cinnabar-type mercury(II) selenide by r2SCAN+rVV10 -> shear modulus 14 GPa, Young's modulus 36 GPa; vs measured: HgSe (F-43m): shear modulus 14.8 GPa (isotropic average of measured elastic constants)
Al2TeO6 (space group #60) by r²SCAN -> electronic permittivity by r2SCAN 3.59
NaLuPt6Ag2B2 (space group #160) by r²SCAN -> energy of formation -0.57 eV/atom
Y3ReO7 (space group #20) by r²SCAN -> largest atomic moment 0.85 μB, magnetisation 0.00 T, lead of parallel spins over the best other order -41 meV per magnetic atom
Hg2GaSn (space group #122), face: (0 0 1) by r2SCAN+rVV10, with faces that a learned potential relaxed and DFT didn't -> formation energy of a 5 nm particle, from slabs that a learned potential relaxed and DFT didn't 0.211 eV per atom
Ho2W3O12(01-12) slab (space group #167) by r²SCAN -> surface energy 0.41 J/m2
Zn3MoN4 (space group #62) by HSE06 -> calculated band gap 3.00 eV
Ti2PSe2 (space group #194) by r²SCAN -> bulk modulus 41 GPa